{"compound": "moissanite-6H (SiC)", "system": "ε_biax = -0.8% in the (0001) plane", "method": "GFN1-xTB (tight binding)", "calculated VBM–CBM gap [eV]": 2.2, "experiment": "unstrained SiC (6H, P63mc): band gap 3.0 eV (300 K)"}
{"compound": "InS", "space_group": "Pnnm", "method": "DFT-PBEsol", "remark": "doubtful: it relaxed to a cell whose proportions differ from the given one's by over 8%", "calculated VBM–CBM gap [eV]": 0.5, "experiment": "band gap 2.11 eV (orthorhombic, single crystal, 10 K, optical absorption)"}
{"compound": "SiO₂", "space_group": "C222₁", "system": "[001] axis strained uniaxially by +2%", "method": "DFT (LDA)", "calculated VBM–CBM gap [eV]": 6.3, "experiment": "unstrained SiO2 (phase not stated): band gap 9.0 eV (indirect)"}
{"compound": "SnGeSb₄Te₈", "system": "two-dimensional (2D) nanosheet", "method": "GLLB-SC", "calculated VBM–CBM gap [eV]": 1.0}
{"compound": "InGaAl₂P₄ (indium gallium aluminum phosphide)", "space_group": "Pm", "system": "[001]–[100] shear strain: +6.75%", "method": "DFT-PBE", "calculated VBM–CBM gap [eV]": 1.2}
{"compound": "TaTi₃Si₄ (tantalum titanium silicide)", "space_group": "Pmmm", "system": "under 4.5 GPa pressure", "method": "DFT-PBE", "calculated VBM–CBM gap [eV]": 0.0}
{"compound": "wurtzite InN", "space_group": "P63mc", "method": "DFT-HSE06", "calculated VBM–CBM gap [eV]": 0.7, "experiment": "band gap 0.7 eV (photoluminescence)"}
{"compound": "HfNbN2", "space_group": "Pmmn", "method": "DFT-PBE", "calculated VBM–CBM gap [eV]": 0.0}
{"compound": "Li2InPb", "space_group": "Fm-3m", "system": "+3% biaxial strain in the (001) plane", "method": "DFT-r2SCAN", "calculated VBM–CBM gap [eV]": 0.0}
{"compound": "CeB₆ (cerium boride)", "space_group": "Pm-3m", "system": "[111] axis strained uniaxially by +1%", "method": "DFT-r2SCAN", "calculated VBM–CBM gap [eV]": 0.0}
{"compound": "ordered AlP₀.₈As₀.₂", "space_group": "I-4", "system": "ε_biax = -3% in the (001) plane", "method": "DFT-PBEsol", "calculated VBM–CBM gap [eV]": 1.1}
{"compound": "LiAsO₂", "space_group": "P4mm", "method": "GW (G0W0 from PBE)", "calculated VBM–CBM gap [eV]": 2.2}
{"compound": "TaMoS₃Se", "space_group": "P-3m1", "system": "[11-20] axis strained uniaxially by +2.4%", "method": "optB88-vdW", "calculated VBM–CBM gap [eV]": 0.0}
{"compound": "ordered RuGe₀.₅Si₀.₅", "space_group": "P2₁", "system": "[010] axis strained uniaxially by +1.6%", "method": "DFT-PBEsol", "remark": "doubtful: the gap is so narrow that the bands may be crossed or inverted", "calculated VBM–CBM gap [eV]": 0.1, "experiment": "unstrained RuGe0.5Si0.5 (alloy, P213): band gap 0.2 eV (electrical transport)"}
{"compound": "wurtzite BeSe", "space_group": "P63mc", "method": "HSE06@PBE", "calculated VBM–CBM gap [eV]": 4.1, "experiment": "BeSe (adamantine, F-43m): band gap 4.3 eV (300 K)"}
{"compound": "AlBN2", "space_group": "P-6m2", "method": "DFT-HSE06", "calculated VBM–CBM gap [eV]": 3.8}
{"compound": "CsNaNiF₆ (cesium sodium nickel fluoride)", "space_group": "F-43m", "method": "DFT-HSE06", "calculated VBM–CBM gap [eV]": 4.1}
{"compound": "InGaNSb", "space_group": "Pmc21", "system": "+2% uniaxial strain along [001]", "method": "DFT (LDA)", "calculated VBM–CBM gap [eV]": 0.0}
{"compound": "Ge₂Sc₂Te₅", "space_group": "P-3m1", "system": "[0001] axis strained uniaxially by -0.75%", "method": "B3LYP", "calculated VBM–CBM gap [eV]": 1.5}
{"compound": "Sr₂AgGaO₄ (strontium silver gallium oxide)", "space_group": "P4/mmm", "system": "[110]–[001] shear strain: +1.5%", "method": "PBE+D3(BJ)", "calculated VBM–CBM gap [eV]": 1.4}
{"compound": "TiSSe", "space_group": "P3m1", "system": "constrained to the SnSSe lattice", "method": "DFT-PBE", "calculated VBM–CBM gap [eV]": 0.2}
{"compound": "Sc₂TaNbO₈ (scandium tantalum niobium oxide)", "space_group": "P2", "system": "[001] axis strained uniaxially by -2.25%", "method": "r2SCANh", "calculated VBM–CBM gap [eV]": 5.1}
{"compound": "MoO₃ (molybdenum oxide)", "space_group": "Cmcm", "system": "ε_biax = +2% in the (010) plane", "method": "DFT (LDA)", "calculated VBM–CBM gap [eV]": 0.0, "experiment": "unstrained MoO3 (α, orthorhombic): band gap 3.0 eV (bulk, approximate value)"}
{"compound": "Sn3TlN", "space_group": "Pm-3m", "method": "DFT-PBE", "calculated VBM–CBM gap [eV]": 0.0}